CaRh2Zn3 [P6/mmm]; DFT-PBEsol; incompressibility: 112 GPa
Ca4NiCo3Si8O24 [P1, #1]; r²SCAN+U; incompressibility: 120 GPa
Hf3B4Bi [P-6m2, #187]; DFT-r2SCAN; incompressibility: 182 GPa
SrZn3S4 [I-42m]; r²SCAN+rVV10; incompressibility: 54 GPa
half-Heusler TaCoSn [F-43m]; DFT-r2SCAN; incompressibility: 180 GPa
scandium aluminate [Pna2_1, #33]; DFT-r2SCAN; incompressibility: 178 GPa [experiment: ScAlO3 (GdFeO3-type perovskite, Pnma): bulk modulus = 218 GPa (isothermal, from high-pressure compression)]
ZrTiTc [P3m1]; DFT-PBEsol; incompressibility: 156 GPa
YNiH3 [Cmcm, #63]; DFT-r2SCAN; incompressibility: 105 GPa
MgAl3C2N [P6_3/mmc, #194]; r²SCAN+rVV10; incompressibility: 161 GPa
tetragonal tin monoxide; DFT-r2SCAN; incompressibility: 37 GPa [experiment: bulk modulus = 35 GPa]
Zn8In3Ga5O20 [R3m]; DFT-r2SCAN; incompressibility: 175 GPa
K2AuTaO4 [P4/mmm, #123]; DFT-r2SCAN; incompressibility: 127 GPa
Bi2Fe4O9 [Pbam]; r²SCAN+U; incompressibility: 89 GPa [experiment: bulk modulus = 74 GPa (X-ray diffraction in a diamond anvil cell)]
NdAgTi2O6 [Pmc2_1, #26]; DFT-r2SCAN; incompressibility: 166 GPa
Cu(O2)2 [Pnnm, #58]; r²SCAN+U+rVV10; incompressibility: 100 GPa
NiW4S8 [P-3m1]; DFT-r2SCAN; incompressibility: 52 GPa
V13In2 [P4/mmm, #123]; DFT-r2SCAN; incompressibility: 113 GPa
potassium lanthanum sulfide [R-3m, #166]; r²SCAN+rVV10; incompressibility: 42 GPa
ZnAlCrO4 [P4122]; DFT-r2SCAN; incompressibility: 206 GPa
Li3In4N4 [R3m]; DFT-r2SCAN; incompressibility: 93 GPa
Sr3IrO6 [Ia-3, #206]; r²SCAN+rVV10; incompressibility: 105 GPa
RbAl6Si2F27 [C2, #5]; DFT-r2SCAN; incompressibility: 41 GPa
Sc5Te4Se4 [P-1]; r²SCAN+rVV10; incompressibility: 42 GPa
U2Mo2C3 [C2/m, #12]; DFT-r2SCAN; incompressibility: 147 GPa